DFT results

r2SCAN, harmonic gives O6SrTeTi (space group P-31c, No. 163) a lowest optical phonon frequency ω_opt(Γ) in r2SCAN (< 0 if imaginary) of 69 cm⁻¹, a r2SCAN maximum zone-center phonon frequency without the nonanalytic correction of 712 cm⁻¹, a softest cell-doubling zone-boundary phonon in r2SCAN (imaginary frequencies given as negative) of 44 cm⁻¹, a frequency of the most unstable phonon mode from r2SCAN (negative, or 0 if all modes are stable) of 0 cm⁻¹, a max. phonon freq. (r2SCAN) of 736 cm⁻¹ and a phonon DOS centroid (r2SCAN) of 380 cm⁻¹. LDA predicts that BaYMg17 (space group R3m) has a volume of 23.8 Å^3/atom. r2SCAN0 predicts that Ca8Pt6SbBF48 (space group R-3) (no spin) has a calculated bandgap of 6.28 eV. r²SCAN predicts that CuGePSe (space group R3m, No. 160) has a density of 5.01 g cm⁻³, an energy relative to competing phases of 23 meV/atom and a Fermi-level density of states of 0.12 per eV per atom. r2SCAN+U gives Fe2Mg2O24P6TiZr (space group R3, No. 146) a net spin moment of 0.00 μ_B/atom. r²SCAN predicts that Ca2MoO5 (space group C2) has a modulus of rigidity of 31 GPa and a Young's modulus of 82 GPa. r²SCAN predicts that Al5Co2Th (space group Immm, No. 71) has a compression modulus of 119 GPa. In experiments on GeMnO3 (Pbca), the volume is 12.20 Å³/atom (diffraction). HSE06 predicts that ilmenite-type GeMnO3 (space group R-3, No. 148) has a volume of 10.4 Å^3/atom. r2SCAN+rVV10 predicts that the (100) surface of BiInTe (space group Pnma) (atoms: as cut) has an ionisation potential from a semi-local functional of 4.75 eV and a depth of the conduction band minimum below the vacuum level in semilocal DFT of 4.00 eV. r²SCAN predicts that the (10-110) surface plane of AsTe4Y5 (space group R-3m, No. 166) (remark: on (1 0 −1 10), O next to Y, H to As and Y) has a r2SCAN activation energy for dissociation of adsorbed H2O of 0.74 eV and a DFT-r2SCAN transition-state energy for bond cleavage in H2O of -0.125 eV. r2SCANh predicts that Ca7PbTi8Te8O48 (space group P312) has a net spin moment of 0.00 μ_B/atom. r²SCAN predicts that BHf4N2 (space group R-3m, No. 166) has a net spin moment of 0.00 μ_B/atom. r²SCAN gives Cu2Mo3Se4 (space group P-1, No. 2) a modulus of rigidity of 25 GPa and a Young's modulus of 66 GPa. r2SCAN+rVV10 predicts that Se5Tb4 (space group I4/m, No. 87) (species: O2) has an energy release (−ΔE) on reactive uptake of O2 of 11.24 eV per molecule and a first-step O2 uptake by mass of 1.6 %. rev-vdW-DF2 gives Ba4InO (space group Cmcm, No. 63) a sliding energy barrier of 3.16 meV/Å^2 and an energy barrier for interlayer sliding at the more resistant gap if two exist of 3.16 meV/Å^2. r²SCAN gives LaMn4Si2 (space group Cmmm) a modulus of rigidity of 66 GPa and a Young's modulus of 155 GPa. HSE06 gives Ba2ClCuO2 (space group R-3m, No. 166) a calculated bandgap of 3.88 eV. HSE06 predicts that Ca5Ge2N6 (space group C2/c, No. 15) has a volume of 15.1 Å^3/atom. r2SCAN, against HSE06's band edges predicts that a Cu interstitial (Cu_i) in skutterudite As3Co has a donor energy level below the bottom of the conduction band of 0.29 eV, an acceptor energy level EA measured from the top of the valence band of 0.32 eV and an ionization energy of the deepest defect level, measured from the nearer band edge of 0.29 eV. RPBE predicts that the (110) surface plane of Heusler AlCu2Hf (space group Fm-3m, No. 225) has a ΔE_ads(CO) at the RPBE level of -1.952 eV. r²SCAN predicts that Ni2Pr3Sn7 (space group Cmmm, No. 65) has a density of 7.81 g cm⁻³, an energy relative to competing phases of 17 meV/atom and a Fermi-level density of states of 0.30 per eV per atom. r²SCAN predicts that CaNbN2 (space group R-3m) has a formation enthalpy of -1.38 eV atom⁻¹. r²SCAN predicts that a F interstitial (F_i) in C2CsN5 (space group C2/c, No. 15) has a binding energy of a single interstitial F atom of 0.96 eV, an excess volume of the cell with one added F atom over the pristine cell of 8.2 Å^3 and a F-induced change in net cell magnetic moment (one atom added) of 1 μ_B. r2SCAN+U+rVV10 gives népouite (H4Ni3O9Si2) (space group P31m, No. 157) an exfoliation energy per unit area of 38.1 meV/Å^2. HSE06 gives AlO4SiTl (space group P21/c, No. 14) a calculated bandgap of 4.82 eV. RPBE predicts that the (110) surface plane of AlCo3Mn2 (space group Cmmm, No. 65) has a work function of 4.13 eV. Experimentally, GaInP2 (R3m) has a band gap of 1.85 eV (CuPt-ordered, 298 K, ordered alloy, smallest gap observed). HSE06 predicts that CuPt-ordered GaInP2 has a calculated bandgap of 1.48 eV. the study of adsorption in the RPA (on RPBE's orbitals and structures) predicts that the (10-11) surface plane of PaRu3Sc3 (space group R3m, No. 160) has a ΔE_RPA(top − best non-top site) for CO of 0.05 eV. r2SCAN+rVV10 predicts that AsCd2P3Si2 (space group C2, No. 5) has a compression modulus of 82 GPa. r²SCAN gives the (110) surface plane of CrGa2 (space group I4/mmm, No. 139) a work function of 4.28 eV. DD-r2SCANH with spin-orbit coupling gives Cd2Mg2SeTe3 (space group C2, No. 5) a calculated bandgap of 2.59 eV. r²SCAN predicts that a neutral vacancy on the N sublattice (V_N) in C2N3Sc8 (space group C2/m, No. 12) has a vacancy-induced change in total magnetic moment of 0.00 μ_B.